Simulation summary

compound & space group & functional & remark & result & measured \\
\hline
tetragonal Mg3Ag4Ge & #139 & r²SCAN & - & interband ε2 (0.5 eV) 63; interband ε2 (0.75 eV) 45; interband ε2 (1 eV) 29; interband ε2 (1.25 eV) 30; interband ε2 (1.5 eV) 30; interband ε2 (2 eV) 21 & - \\
hexagonal TaRuSi & #189 & r²SCAN & - & calculated band gap 0.00 eV & TaRuSi (Ima2): band gap 0 eV (a metal, no gap) \\
Sc4NiRh2Zn & R-3m & r²SCAN & - & shear modulus 47.2 GPa; Young's modulus 125 GPa; Poisson ratio 0.33; density 6.29 g/cm³; hydrostatic bulk modulus 121 GPa; universal anisotropy index 0.04 & - \\
tetragonal Cs9AlO4 & #140 & r²SCAN+rVV10 & - & mean Bader charge (Cs) 0.43 e; mean Bader charge (Al) 2.52 e; mean Bader charge (O) -1.60 e & - \\
trigonal FeSn2(CN)6 & #147 & r²SCAN with spin–orbit coupling & - & valence spin splitting 0.00 meV; valence spin splitting coefficient α 0.00 eV Å; conduction spin splitting 0.00 meV; conduction spin splitting coefficient α 0.00 eV Å & - \\
ZrPt4Al3 & R-3m & r²SCAN & - & volume 15.8 Å³/atom & - \\
tetragonal PtCOCl2 & #84 & r²SCAN+rVV10 & elastically unstable & elastic constant (C11) 28.3 GPa; elastic constant (C12) 4.1 GPa; elastic constant (C13) 5.3 GPa; elastic constant (C33) 18.2 GPa; elastic constant (C44) -2.8 GPa; elastic constant (C66) 7.2 GPa & - \\
tetragonal MgTiRhZn & #99 & r²SCAN & - & quadrupole coupling size (Ti) 9.43 MHz; highest NQR line (Ti) 2.02 MHz; field gradient Vzz (Rh) -7.38 ×10²¹ V/m²; field gradient's asymmetry (Rh) 0.00; field gradient Vzz (Zn) 1.68 ×10²¹ V/m²; field gradient's asymmetry (Zn) 0.00 & - \\